DFT results

| Formula | Space group | Case | experimental value | Theory | Result |
|---|---|---|---|---|---|
| Cd2Zn2Se3Te | Cm | - | - | PBEsol | a 15.51 angstrom; unit-cell edge length b 4.194 angstrom; lattice constant c 7.315 angstrom; D_calc 5.645 g cm⁻³; average nearest-neighbor distance 2.531 angstrom; lattice angle β of the conventional cell 117.1 deg |
| SnGeSeTe | R3m | - | - | PBEsol | a 4.175 angstrom; lattice constant c 20.85 angstrom; D_calc 6.301 g cm⁻³; average nearest-neighbor distance 2.852 angstrom; shortest interatomic distance d_min 2.851 angstrom |
| WO3 | Pm-3m | - | a = 3.772 Å (powder); WO3 (P21/c): density = 7.3 g/cm³ | PBEsol | a 3.799 angstrom; D_calc 7.019 g cm⁻³; average nearest-neighbor distance 1.900 angstrom; avg. distance from W to its 6 NNs 1.900 angstrom |
| GaAlSbAs | R3m | - | - | r2SCAN | a 4.176 angstrom; lattice constant c 20.53 angstrom; D_calc 4.714 g cm⁻³; average nearest-neighbor distance 2.512 angstrom; shortest interatomic distance d_min 2.465 angstrom |
| SbSeI | Pnma | Te substituting for I, 25% Te | - | PBE+D3(BJ) | a 8.587 angstrom; unit-cell edge length b 4.012 angstrom; lattice constant c 10.46 angstrom; mean dopant-site bond length (CN = 2) 2.953 angstrom; volume change per atom -2.188 % |
| YScAl4N6 | Cm | C substituting for N (site 2 of 4), 1 in 18 | - | PBEsol | a 5.728 angstrom; unit-cell edge length b 9.967 angstrom; lattice constant c 5.066 angstrom; mean dopant-site bond length (CN = 4) 2.026 angstrom; volume change per atom 0.855 % |
| Hf2TiNbN4 | Pmmm | - | - | PBEsol | a 3.104 angstrom; unit-cell edge length b 4.402 angstrom; lattice constant c 6.245 angstrom |
| lead sulfite | Pnma | - | density = 6.468 g/cm³ | PBEsol | a 7.884 angstrom; unit-cell edge length b 5.470 angstrom; lattice constant c 6.769 angstrom; D_calc 6.537 g cm⁻³; average nearest-neighbor distance 1.741 angstrom; shortest interatomic distance d_min 1.533 angstrom |
| beryllium bromide | Ibam | Se atom occupying a Br lattice site, 1/20 substitution | - | PBE+D3(BJ) | a 5.419 angstrom; unit-cell edge length b 10.56 angstrom; lattice constant c 5.503 angstrom; mean dopant-site bond length (CN = 2) 2.200 angstrom; volume change per atom -0.937 % |
| MoSTe | Cm | - | - | PBE+D3(BJ) | a 13.52 angstrom; unit-cell edge length b 3.321 angstrom; lattice constant c 5.719 angstrom; D_calc 6.746 g cm⁻³; average nearest-neighbor distance 2.499 angstrom; lattice angle β of the conventional cell 101.4 deg |
| Cu2CdSiSe4 | I-4 | - | - | PBEsol | a 5.615 angstrom; lattice constant c 11.22 angstrom |
| In2AlGaAsSb3 | Amm2 | Si atom occupying a Ga lattice site, 1/4 substitution | - | PBEsol | a 4.435 angstrom; unit-cell edge length b 8.787 angstrom; lattice constant c 12.39 angstrom; mean dopant-site bond length (CN = 4) 2.579 angstrom; volume change per atom 0.113 % |